MnOF2·2H2O (C2/m) was studied in r2SCAN+rVV10, where its largest local moment equals 2.14 μB, its μ_0M_s equals 0.00 T and its min(E_non-FM) − E_FM equals -236 meV per magnetic atom.
BiSCl (P21/m) was studied in r2SCAN+rVV10, where its density ρ equals 5.78 g/cm³, its energy relative to the most stable decomposition products equals 13 meV per atom and its atomization energy per atom equals 3.13 eV per atom. Measurements on BiSCl (Pnma) find a density of 6.04 g/cm³ (298 K, X-ray).
Within r²SCAN, Mn2Ni2Zn (I4mm) is found to have a density ρ of 7.67 g/cm³, an energy relative to the most stable decomposition products of 23 meV per atom, an atomization energy per atom of 3.68 eV per atom and an electronic DOS g(E_F) of 0.60 per eV per atom.
Within HSE06+D3, Sc2ZnS4 thiospinel is found to have a calculated energy band gap of 1.50 eV. Experiment gives Sc2ZnS4 (Fd-3m) a band gap of 2.1 eV (powder, 300 K, optical).
PdCs2Cl6 (Fm-3m) was studied in HSEsol, where its calculated E_g^dir equals 2.73 eV and its density ρ equals 3.63 g/cm³.
Within r2SCAN+U+rVV10, MnSbF8 (C2/m) (remark: the magnetic order is undecided) is found to have a magnetic moment per atom of 0.40 Bohr magnetons per atom.
Within HSE, In2PdI8 (C2/m) is found to have a calculated E_g^dir of 2.04 eV.
Within the filling of voids (a learned potential's choice of filling), CaMnB2O6 (R-3) (element: Li) is found to have an inserted Li per f.u. of 1.
Cr3FeS6 (R3) (element: Fe) was studied in r2SCAN+U+V, where its mean Hubbard parameter U from r2SCAN linear-response calculations equals 4.94 eV and its mean extended Hubbard parameter V for metal–ligand pairs (r2SCAN, linear response) equals 0.42 eV.
4H-SrMnO3 (P63/mmc) (transition: Néel) was studied in r2SCAN+U fit to orders, where its paramagnetic Curie temperature θ_p by total-energy mapping of magnetic orders equals -301 K, its magnon bandwidth from energy mapping equals 44 meV and its magnon velocity from energy mapping equals 13.2 km/s.
Within r2SCAN+U, SbF5 (P21) is found to have a magnetic moment per atom of 0.00 Bohr magnetons per atom.
Within r2SCAN+rVV10, Ta2KCsSe6 (Cm) is found to have a V/N of 28.9 Å³/atom.
Within r²SCAN, KTaF6 (P63/mmc) is found to have a V/N of 23.5 Å³/atom.
Ac2CuFeO6 (R-3) was studied in r2SCAN+U, where its largest local moment equals 3.73 μB, its μ_0M_s equals 0.28 T and its min(E_non-FM) − E_FM equals 132 meV per magnetic atom.
Cr3CaO4 (Pm-3n) was studied in r²SCAN, where its density ρ equals 4.79 g/cm³ and its atomization energy per atom equals 5.27 eV per atom.
Within r²SCAN, CuFeS2 (P-42m) is found to have a heat of formation of -0.51 eV per atom. Experiment gives CuFeS2 (tetragonal, I-42d) a formation enthalpy of -181 kJ/mol.